First-principles data

tetragonal I1 Sc1 Se2 Sn1 (I-4m2, tetragonal), Li at the Sn position (Li_Sn), 1 in 5
functional: DFT (PBEsol)
remark: doubtful: it includes the strain energy of another functional's geometry
substitution energy: -1.29 eV

monoclinic Hf1 Pt1 S2 Se2 (Pm, monoclinic), free-standing 2D crystal, 2 layers
functional: HSE06@PBE
calculated band gap: 0.97 eV

monoclinic Ga1 In1 N8 Sc2 Y4 (Cm, monoclinic)
functional: DFT (PBEsol)
hole mass (harmonic mean over directions): 0.566 m_e
energy of mixing from Y2ScInN4 and Y2ScGaN4 in the C2/m structure: 3.035 meV/atom

(11-20) trigonal ordered In0.75Al0.25N surface (P3m1, trigonal), 6.9 Å film
functional: DFT (PBEsol)
electron affinity: 4.68 eV

(11-20) wurtzite ZnTe surface (P63mc, hexagonal), 6.5 Å film
functional: HSE06@PBE
calculated smallest direct gap: 2.945 eV
measured: ZnTe (P63mc): optical gap = 3.13 eV (nanostructure, 1.5 nm, (11-20) face, UV-Vis absorption)

(100) tetragonal Mg1 O6 Sr2 W1 surface (I4/m, tetragonal), 8.4 Å film
functional: DFT (PBE)
mean distance to the nearest neighbour: 2.000 Å
distance between the film's outermost nuclei: 7.943 Å
shortest distance between two atoms: 1.814 Å

Janus SnSSe (P3m1, trigonal), Br at the S position (Br_S), 1 in 9
functional: PBE+D3(BJ)
substitution energy: -0.15 eV

tetragonal In1 N3 Sc2 (I4/mmm, tetragonal)
functional: DFT (PBE)
calculated widest gap near the Fermi level: 0.569 eV
calculated gap between filled and empty levels: 0.569 eV

(010) orthorhombic ordered Ga0.5Al0.5Sb surface (Pmc21, orthorhombic), 22.5 Å film
functional: HSE06@PBE
calculated smallest direct gap: 1.215 eV

(111) cubic Cs2 I6 Sn1 surface (Fm-3m, cubic), 13.3 Å film
functional: DFT (r2SCAN)
mean distance to the nearest neighbour: 3.149 Å
distance between the film's outermost nuclei: 10.16 Å
shortest distance between two atoms: 2.875 Å

orthorhombic GeS (Pnma), sheet, 3 layers
functional: PBE0@PBE
calculated band gap: 2.60 eV
measured: GeS (Pnma): band gap = 1.6 eV (nanostructure, 60 layers, absorption edge)

CrSeTe (P3m1), sheet, 1 layer
functional: rev-vdW-DF2
remark: doubtful
work function: 5.19 eV